Crystal & Symmetry & System & Method & Remark & Result & observed \\
\hline
Mn2SiGe & P21 & (100) surface, 4.6 Å film & DFT-PBE & - & density of states within about 0.2 eV of the Fermi level 0.655 states/eV per atom; spin polarisation near the Fermi level -18.01 %; largest spin moment on one atom 2.750 μB & - \\
monoclinic ordered In$_{0.5}$Ga$_{0.5}$Sb & Cm & (010)-oriented surface, 11.4-Å-thick slab & r2SCAN+D3(BJ)-ATM & - & density of states within about 0.2 eV of the Fermi level 0.381 states/eV per atom & - \\
cubic Co & Fm$\bar{3}$m & (110)-oriented surface, 12.4-Å-thick slab & DFT-PBE & - & density of states within about 0.2 eV of the Fermi level 1.169 states/eV per atom; spin polarisation near the Fermi level -76.45 %; largest spin moment on one atom 1.841 μB & - \\
hexagonal Nb$_2$CN & P$\bar{6}$m2 & (11$\bar{2}$0)-oriented surface, 6.0-Å-thick slab & DFT-PBEsol & - & density of states within about 0.2 eV of the Fermi level 0.646 states/eV per atom & - \\
LaAu & Cmcm & (010) surface, 22.7 Å film & DFT-PBEsol & - & density of states within about 0.2 eV of the Fermi level 0.869 states/eV per atom & - \\
MoReS2Se2 & Cm & sheet, 1 layer & DFT (LDA) & - & density of states within about 0.2 eV of the Fermi level 0.490 states/eV per atom & - \\
tetragonal Mg-Hg compound MgHg$_2$ & I4/mmm & (001)-oriented surface, 8.8-Å-thick slab & DFT-PBE & doubtful & density of states within about 0.2 eV of the Fermi level 0.450 states/eV per atom & - \\
Cu & - & (110)-oriented surface, 6.3-Å-thick slab & DFT-PBE & doubtful & density of states within about 0.2 eV of the Fermi level 0.284 states/eV per atom & - \\
Cr & - & (111)-oriented slab, t ≈ 7 Å, outermost Cr atoms replaced with Mn & DFT-PBEsol & doubtful & density of states within about 0.2 eV of the Fermi level 0.895 states/eV per atom; spin polarisation near the Fermi level 9.45 %; largest spin moment on one atom 2.843 μB & - \\
orthorhombic tantalum tungsten silicide Ta$_2$WSi$_6$ & C222 & (001)-oriented surface, 6.5-Å-thick slab & DFT-PBEsol & - & density of states within about 0.2 eV of the Fermi level 0.782 states/eV per atom & - \\
trigonal Co-Ni-Cu-Al compound CoNiCu$_2$Al$_6$ & P3m1 & (11$\bar{2}$0)-oriented surface, 8.1-Å-thick slab & DFT-r2SCAN & doubtful & density of states within about 0.2 eV of the Fermi level 0.378 states/eV per atom & - \\
tetragonal manganese antimonide Mn$_2$Sb & P4/nmm & - & DFT-PBE & not the ground state & density of states within about 0.2 eV of the Fermi level 0.905 states/eV per atom; spin polarisation near the Fermi level -7.90 %; largest spin moment on one atom 2.845 μB & ordered moment 3.87 μB (for Mn, the larger of two Mn sites' moments, by neutron diffraction) \\
ThPd2H2 & P6/mmm & (11-20) surface, 9.2 Å film & DFT-r2SCAN & - & density of states within about 0.2 eV of the Fermi level 0.443 states/eV per atom & - \\
trigonal HfMoCN & P3m1 & - & DFT-PBEsol & - & density of states within about 0.2 eV of the Fermi level 0.354 states/eV per atom; mean Fermi velocity 3.592 10⁵ m/s & - \\
ScB2 & - & (11-20) film, about 11 Å thick, with Hf for the outermost Sc & DFT-PBE & - & density of states within about 0.2 eV of the Fermi level 0.420 states/eV per atom & - \\
W & - & (110)-oriented slab, t ≈ 11 Å, outermost W atoms replaced with Ta & DFT-PBE & - & density of states within about 0.2 eV of the Fermi level 0.587 states/eV per atom & - \\
tetragonal LaC$_2$ & - & (110)-oriented surface, 11.0-Å-thick slab & DFT-PBEsol & - & density of states within about 0.2 eV of the Fermi level 0.356 states/eV per atom & - \\
LiTlGe & P63mc & (10-10) surface, 3.9 Å film & DFT-PBEsol & - & density of states within about 0.2 eV of the Fermi level 0.546 states/eV per atom & - \\
TaNbCP & P-6m2 & (11-20) surface, 4.0 Å film & DFT-PBEsol & doubtful: the cells may differ in a second way, such as a distortion that only some of them made, so their differences needn't come from the stated change & density of states within about 0.2 eV of the Fermi level 0.599 states/eV per atom & - \\
tetragonal nickel selenide NiSe & P4/nmm & - & PBE+D3(BJ) & - & density of states within about 0.2 eV of the Fermi level 1.056 states/eV per atom; mean Fermi velocity 3.202 10⁵ m/s & - \\
tetragonal Au-Cu-In compound Au$_3$CuIn$_2$ & P4mm & (110)-oriented surface, 5.0-Å-thick slab & WC & doubtful & density of states within about 0.2 eV of the Fermi level 0.362 states/eV per atom & - \\
titanium nitride TiN & - & (001)-oriented surface, 6.4-Å-thick slab & PW91 & - & density of states within about 0.2 eV of the Fermi level 0.408 states/eV per atom & - \\
W2Mo3 & C2/m & (100) surface, 19.2 Å film & DFT-PBE & - & density of states within about 0.2 eV of the Fermi level 0.669 states/eV per atom & - \\
Co-Ni-Cu compound CoNiCu & - & (100)-oriented slab, ~12 Å thick ({0001} of the parent hexagonal lattice), outermost Co replaced by Ru & DFT-PBEsol & - & density of states within about 0.2 eV of the Fermi level 1.010 states/eV per atom; spin polarisation near the Fermi level -43.08 %; largest spin moment on one atom 1.669 μB & - \\